Computed values

rhombohedral Al2LaO6Y [No. 155] by r²SCAN (remark: doubtful) => hole effective mass m_h* harmonically averaged over directions 1.032 mₑ
trigonal CHgOZr [No. 156] by GGA-PBEsol => frequency of the lowest Γ-point optical mode (negative values denote imaginary frequencies) -43.37 cm⁻¹
cubic K2SnCl6 (potassium hexachlorostannate(IV)) [No. 225], +2.4% uniaxial strain along [110] by PW91 => cell volume per atom 30.1 Å³ per atom [lab value: unstrained K2SnCl6 (Fm-3m): volume = 27.64 Å³/atom (diffraction)]
Ca3SO6 [P21/m] by HSE06@PBE => calculated band gap 5.33 eV
CrSBr (chromium sulfur bromide), 2D slab, +2.4% uniaxial strain in its plane, at right angles to a shortest lattice vector, other dimensions held by HSE => valence band maximum below the vacuum level 7.13 eV
hexagonal GePd3Pt3Si2 [No. 189], +3.6% biaxial strain in the (0001) plane by GGA-PBE => density of states within about 0.2 eV of the Fermi energy 0.190 states/eV per atom, elastic strain energy 15.12 meV/atom, direction-averaged in-plane stress σ_ip (positive for tension) 3.599 GPa
HgZnSTe [Pmm2], -0.8% biaxial strain in the (001) plane by GGA-PBE => cell volume per atom 27.8 Å³ per atom
trigonal Re2SSeTe2 [No. 156] by rev-vdW-DF2 => length of lattice vector a 3.398 Å, cell length c 13.10 Å, mass per unit volume 9.363 g/cm^3, mean nearest-neighbour (NN) spacing 2.581 Å